[WC] Sr2MnS4 in I4/mmm, +3.6% biaxial strain parallel to (001): density of states within about 0.2 eV of the Fermi energy = 0.523 states/eV per atom, spin polarization near the Fermi level = 17.17 %, largest on-site spin moment = 3.103 Bohr magnetons
[PET-OMAD-S (machine-learned potential)] ordered Cd0.5Zn0.5S0.5Se0.5 in R3m: V/N = 23.5 A^3/atom
[HSE06] SrMn2As2 in P-3m1, spins ferromagnetic: largest on-site spin moment = 4.123 Bohr magnetons; vs experiment: SrMn2As2 (trigonal CaAl2Si2-type, P-3m1): ordered moment = 3.6 μB (for Mn, neutron diffraction)
[PET-OMAD-S (machine-learned potential)] Li6SiWSe8 in P-42m: V/N = 29.3 A^3/atom
[PBE] HfTiCoSi2 in I-4m2: computed band gap E_g = 0.00 eV
[GFN1-xTB (tight binding)] ordered Ge0.25Si0.75C in P3m1, with the lattice vectors of SnSi3C4: computed minimum direct band gap = 3.386 eV
[optB88-vdW] alpha-PbO2 in Pbcn (remark: doubtful: it relaxed to a cell whose proportions differ from the given one's by over 8%): V/N = 14.0 A^3/atom; vs experiment: volume = 13.49 Å³/atom (diffraction)
[PBE+D3(BJ)] SbNbS4 in P-6m2, +2% biaxial strain in the (0001) plane (remark: without LO-TO splitting): highest optical phonon frequency at Γ = 361 cm-1
[r2SCAN] tetragonal CsO2, -1.2% biaxial strain parallel to (001): minimum optical phonon frequency ω_min at the Γ point (imaginary modes negative) = 147.5 cm-1
[PBEsol] Al3PAs2 in Imm2: V/N = 22.1 A^3/atom
[PBE] fluorite-type SnO2 in Fm-3m: formation enthalpy = -1.40 eV per atom; vs experiment: SnO2 (P42/mnm): formation enthalpy = -577.6 kJ/mol (298 K)
[MS2] D019 Fe3Sn in P63/mmc, spins ferromagnetic (remark: doubtful: it includes the strain energy of another functional's geometry): formation enthalpy = -0.04 eV per atom
[r2SCAN] CuNi3Fe8O16 in C2: largest on-site spin moment = 4.070 Bohr magnetons
[PBE+D3] CsPbBr2I in P4/mmm: V/N = 45.2 A^3/atom
[PBEsol] InAlZnO4 in R3m (remark: without LO-TO splitting): highest optical phonon frequency at Γ = 675 cm-1
[r2SCAN] LaGaAl2Sb4 in Cm: formation enthalpy = -0.36 eV per atom